Computed values

Formula; Symmetry; System; Theory; Remark; Result; experimental value
LaTaO4; Cmc21; +1.5% uniaxial strain along [100]; SevenNet-0+D3(BJ) (machine-learned potential); -; atomic volume 13.8 Å3/atom; unstrained LaTaO4 (Cmc21): volume 13.63 Å³/atom (diffraction)
monoclinic SnSr₂O₄; P2₁/c; uniaxially strained by +1.6% along [010]; r²SCAN; -; computed direct band gap 3.003 eV; unstrained SnSr2O4 (Cmce): optical gap 4.6 eV (roughly, at an unstated temperature, by optical absorption)
rhombohedral Al₃Ga₂In₂As₇; R3m; -; GGA-PBEsol; -; atomic volume 24.3 Å3/atom; -
rhombohedral NiBiO₃; R3c; uniaxially strained by -1% along [0001]; PBEsol+DMFT; -; computed bandgap 0.00 eV; unstrained NiBiO3 (triclinic distorted perovskite, P-1): band gap 1.1 eV (powder, soft X-ray emission and absorption)
tetragonal CuIr₃Zr₂Si₄; P4̄m2; -; r²SCAN; -; near-Fermi-level density of states (DOS, window half-width ≈ 0.2 eV) 0.394 states/eV per atom; -
trigonal ZnHg₂Sb₂; P3m1; +1% biaxial (0001) strain at constant perpendicular cell length; HSE; -; computed bandgap 0.00 eV; -
tetragonal NiRhV₂; P4/mmm; -; RPA@r²SCAN; -; E_f -0.24 eV per atom; -
hexagonal Ru₇Ge₃Si; P6̄m2; -; HSE; -; computed bandgap 0.00 eV; -
BiTe; Fm-3m; -; RPA@r²SCAN; -; E_f -0.02 eV per atom; BiTe (P-3m1): formation enthalpy -34 kJ/mol (298 K, EMF of concentration cells)
Sb4S3Se3; -; sheet, +2% biaxial strain in its plane; HSE06@PBE; doubtful; conduction band minimum below the vacuum level 4.45 eV; -
orthorhombic Al₂Ru; Cmcm; -; HISS; -; computed bandgap 0.00 eV; Al2Ru (Fddd): band gap 0.3 eV (polycrystal, 95% dense, Arrhenius fit of resistivity above 500 K)
Sn4SeS3; P-1; -; r²SCAN+rVV10; -; computed bandgap 0.41 eV; SnS0.75Se0.25 (alloy, orthorhombic, Pnma): smallest direct gap 1.2 eV (film, UV-Vis transmission)
tetragonal CoFeTa₁₀; I4/mmm; -; vdW-DF2; -; magnetic moment 0.02 Bohr magnetons per atom; -
cubic SnPd₄U; F4̄3m; -; HSE; doubtful; atomic volume 18.1 Å3/atom; -
hexagonal Co₆VNb; P6̄m2; -; GGA-PBEsol; -; E_f -0.20 eV per atom; -
MgCo2O4; Fd-3m; -; GGA-PBEsol; -; atomic volume 9.5 Å3/atom; -
tetragonal Ni₄Co₃Fe₈Mn; P4mm; -; HSE; -; magnetic moment 2.20 Bohr magnetons per atom; -
tetragonal Mn₂HfAsP; P4/nmm; -; GGA-PBEsol; -; magnetic moment 0.31 Bohr magnetons per atom; -
trigonal FeRbO₆I; P312; -; AM05+U; -; largest single-site spin moment (m_max) 3.856 μ_B; -
tetragonal Mo₅W₄Ta; P4/mmm; -; GGA-PBEsol; -; n(193 nm) 0.953; -
cubic PbFeBa₂O₆; Fm3̄m; 3 GPa; HSE; not the ground state; magnetic moment 0.40 Bohr magnetons per atom; -
monoclinic C₁₀H₄Br₄N₂; Cc; -; rVV10; -; softest optical mode frequency at q = 0 (negative if unstable) 30.94 cm-1; -
tetragonal Hg₃S₂Se; I4̄m2; -; revPBE0; doubtful: it includes the strain energy of another functional's geometry; E − E(P4̄m2 order, 22% unlike pairs) 0.629 meV/atom; -
orthorhombic In₂BaB₂O₇; Cmcm; -; r²SCAN; doubtful; m_h* (harmonic average over directions) 2.111 mₑ; -
monoclinic Al₄Te₃S₃; Cm; -; SCAN; doubtful: it includes the strain energy of another functional's geometry; E_f -0.90 eV per atom; -
Pd5Li2Sb; I4/mmm; -; OFR2; doubtful: it includes the strain energy of another functional's geometry; E_f -0.36 eV per atom; -
tetragonal Ag₂Au₅Mn; I4/mmm; -; mBEEF; -; "near-Fermi-level density of states (DOS, window half-width ≈ 0.2 eV) 0.284 states/eV per atom; spin polarization around the Fermi energy -7.06 %; largest single-site spin moment (m_max) 4.294 μ_B"; -
B2 RuV; Pm3̄m; CsCl-type input structure; PET-OMat-S (machine-learned potential); -; "v_L (polycrystal) 5.850 km s⁻¹; S-wave velocity of the polycrystalline material 2.716 km s⁻¹; Debye temperature from elastic constants 381.7 K"; -
RbAu2PSe4; I222; +1.5% biaxial strain in the (001) plane; GGA-PBEsol; -; "m_h* (harmonic average over directions) 0.501 mₑ; E_strained − E_unstrained 1.860 meV/atom; average in-plane normal stress (+ tensile, − compressive) 0.707 GPa"; -
monoclinic Ni₅Ge₂Si₃; P2/m; -; GGA-PBEsol; -; "D_calc 7.234 g/cm³; mean nearest-neighbour (NN) spacing 2.397 angstrom; lattice constant a 6.166 angstrom; unit-cell parameter b 2.643 angstrom; c lattice constant 7.370 angstrom; conventional unit-cell parameter β 91.57 degrees"; -
monoclinic ZnHgSe₂; Cm; uniaxially strained by +0.75% along [112̄0]; HSE; -; "computed direct band gap 0.726 eV; E_strained − E_unstrained -0.028 meV/atom; applied uniaxial stress (σ > 0 for tension) 0.419 GPa"; -
rhombohedral Pb₂Au₂Mg₂Sr; R3̄m; -; rMS-RPBEl; -; atomic volume 25.2 Å3/atom; -